{"formula": "hP12-WB2", "xc": "DFT (r2SCAN)", "rate of change of the top mode's frequency with pressure [cm-1/GPa]": 4.4, "γ_i of the highest-frequency mode": 1.62, "minimum of −∂ln ω_i/∂ln V over modes with ω_i ≥ 50 cm-1": 1.1, "modulus of volume elasticity [GPa]": 334, "measured": "bulk modulus = 349 GPa (powder, ultrasonic)"}
{"formula": "SrZr4As6O24", "sg": "R-3, rhombohedral", "xc": "DFT (r2SCAN)", "rate of change of the top mode's frequency with pressure [cm-1/GPa]": 1.1, "γ_i of the highest-frequency mode": 0.05, "modulus of volume elasticity [GPa]": 45}
{"formula": "AlBaGeH", "sg": "P3m1, trigonal", "xc": "DFT (r2SCAN)", "rate of change of the top mode's frequency with pressure [cm-1/GPa]": 12.1, "γ_i of the highest-frequency mode": 0.45, "minimum of −∂ln ω_i/∂ln V over modes with ω_i ≥ 50 cm-1": 0.45, "modulus of volume elasticity [GPa]": 49}
{"formula": "α-TeO2", "sg": "P41212", "xc": "DFT (r2SCAN)", "rate of change of the top mode's frequency with pressure [cm-1/GPa]": -0.8, "γ_i of the highest-frequency mode": -0.04, "minimum of −∂ln ω_i/∂ln V over modes with ω_i ≥ 50 cm-1": -0.13, "modulus of volume elasticity [GPa]": 40, "measured": "bulk modulus = 44.4 GPa (tetragonal)"}
{"formula": "AgFeS2", "sg": "I-42d", "xc": "DFT (r2SCAN)", "rate of change of the top mode's frequency with pressure [cm-1/GPa]": 7.9, "γ_i of the highest-frequency mode": 1.42, "minimum of −∂ln ω_i/∂ln V over modes with ω_i ≥ 50 cm-1": -0.4, "modulus of volume elasticity [GPa]": 66}
{"formula": "AlNi2Sc", "sg": "Fm-3m, cubic", "xc": "DFT (r2SCAN)", "rate of change of the top mode's frequency with pressure [cm-1/GPa]": 3.4, "γ_i of the highest-frequency mode": 1.55, "minimum of −∂ln ω_i/∂ln V over modes with ω_i ≥ 50 cm-1": 1.55, "modulus of volume elasticity [GPa]": 144}
{"formula": "Ta4C3N", "sg": "Pm-3m", "xc": "DFT (r2SCAN)", "rate of change of the top mode's frequency with pressure [cm-1/GPa]": 2.9, "γ_i of the highest-frequency mode": 1.62, "minimum of −∂ln ω_i/∂ln V over modes with ω_i ≥ 50 cm-1": 1.3, "modulus of volume elasticity [GPa]": 342}
{"formula": "HgMgSe2", "sg": "R3m, rhombohedral", "xc": "r2SCAN+rVV10", "rate of change of the top mode's frequency with pressure [cm-1/GPa]": 9.9, "γ_i of the highest-frequency mode": 1.84, "minimum of −∂ln ω_i/∂ln V over modes with ω_i ≥ 50 cm-1": 1.06, "modulus of volume elasticity [GPa]": 51}